Calculated properties

CsCu3S2 (P-3m1), -1.5% uniaxial strain along [1-100] | WC | directionally averaged hole effective mass (harmonic mean) 0.708 mₑ
rhombohedral ordered BiSbSe₁.₅Te₁.₅ (R3m, rhombohedral) | PBE+D3(BJ) (remark: doubtful: the gap is so narrow that the bands may be inverted) | directionally averaged hole effective mass (harmonic mean) 0.112 mₑ
rhombohedral Cd1 K4 P2 (R3̄m, rhombohedral), uniaxial strain ε = +1.6% along [112̄0] | r2SCAN (remark: doubtful) | directionally averaged hole effective mass (harmonic mean) 2.316 mₑ
tetragonal ordered Sr₀.₅Ca₀.₅TiO₃ (P4mm, tetragonal), under biaxial strain of +3.6% in the (001) plane | PBEsol (remark: doubtful) | directionally averaged hole effective mass (harmonic mean) 1.205 mₑ
trigonal ordered HfS₁.₇₅Se₀.₂₅ (P3m1, trigonal) | rev-vdW-DF2 | directionally averaged hole effective mass (harmonic mean) 0.299 mₑ
2H-WSe₂, applied [11̄00]–[0001] shear of +4.5% | PBE+D3(BJ) | directionally averaged hole effective mass (harmonic mean) 0.826 mₑ | strain energy per atom 2.749 meV/atom | shear stress component 0.916 GPa [experiment: WSe2 (1H monolayer, P63/mmc): hole mass = 0.4 m_e (monolayer, doped, scanning SET compressibility)]
tetragonal Cr2 Mn1 O4 (I4₁md, tetragonal) | r2SCAN (remark: doubtful) | directionally averaged hole effective mass (harmonic mean) 4.726 mₑ
beta-NaFeO2-type ZnGeN₂, under biaxial strain of +2% in the (001) plane | PBE | directionally averaged hole effective mass (harmonic mean) 0.376 mₑ | strain energy per atom 10.05 meV/atom | direction-averaged in-plane stress σip (positive for tension) 6.773 GPa
rhombohedral I1 P1 Pb1 Sr1 (R3m, rhombohedral) | optB88-vdW | directionally averaged hole effective mass (harmonic mean) 0.817 mₑ
trigonal Al1 B1 Ga1 N3 (P3m1, trigonal) | r2SCAN | directionally averaged hole effective mass (harmonic mean) 0.565 mₑ
YScO3 (R-3c) | PBEsol | directionally averaged hole effective mass (harmonic mean) 0.757 mₑ
rhombohedral Bi1 Na2 O6 Sb1 (R3, rhombohedral), under biaxial strain of +1% in the (0001) plane | SCAN (remark: doubtful) | directionally averaged hole effective mass (harmonic mean) 5.553 mₑ